Calculated properties

HfTi3O8 in C2/m (+2.25% shear strain between [100] and [010]) was studied in GGA-PBEsol (remark: doubtful), where its average electron effective mass equals 0.90 m_0.
NbMo2TaS8 in Imm2 was studied in GFN1-xTB (tight binding), where its density of states N(E) averaged over approximately EF ± 0.4 eV equals 0.419 states/eV per atom.
Within GGA-PBE, CsKPtCl3Br3 in R3m is found to have an elastic stiffness constant C33 of 17.61 GPa and an elastic stiffness constant C44 of 3.97 GPa.
Within GGA-PBEsol, Pb2SnSe3 in Fmmm is found to have a crystallographic density Dx of 7.694 g/cc and an average distance from each atom to its closest neighbor of 2.990 Å.
Within PBE+D3(BJ), TiReS3Se in P3m1 (at 3 GPa) is found to have a unit cell dimension a of 3.253 Å, a lattice parameter c of 11.42 Å, a crystallographic density Dx of 6.495 g/cc, an average distance from each atom to its closest neighbor of 2.409 Å, a minimum distance from S to its nearest neighbors of 2.381 Å and a longest S bond length in the first coordination shell of 2.391 Å.
HFeO2 in P-1 was studied in GGA-PBE, where its unit cell dimension a equals 4.857 Å, its unit-cell parameter b equals 4.920 Å, its lattice parameter c equals 6.258 Å, its crystallographic density Dx equals 4.142 g/cc and its average distance from each atom to its closest neighbor equals 1.572 Å. As measured, HFeO2 (goethite, Pnma) has a density of 4.37 g/cm³ (mineral specific gravity).
Within GGA-PBEsol, Li2VSe2 in I222 is found to have a net magnetization of 0.48 μB/atom.
rock salt ScN (+3.6% biaxial strain in the (001) plane, other dimensions held) was studied in GGA-PBE, where its energy relative to the unstrained structure equals 38.96 meV per atom and its average in-plane normal stress (+ tensile, − compressive) equals 14.23 GPa.
SrC2-II in C2/c was studied in GGA-PBEsol, where its wavenumber of the lowest-lying optical phonon at the Brillouin zone centre (negative if imaginary) equals 53.77 cm-1.
trigonal Se in P3221 (-3.6% biaxial strain in the (10-10) plane) was studied in LDA, where its calculated min. direct gap equals 0.785 eV. As measured, unstrained Se (P3221) has a smallest direct gap of 1.95 eV (at an unstated temperature).
Within GGA-PBEsol, Ni3Cu3Sn2 in Pm (-0.75% uniaxial strain along [001]) is found to have a longest Ni bond length in the first coordination shell of 2.832 Å and a mean lateral strain ε_lat of 0.251 %.
Sn6C5Ge in R3 was studied in GGA-PBEsol, where its formation enthalpy equals 0.75 eV/atom.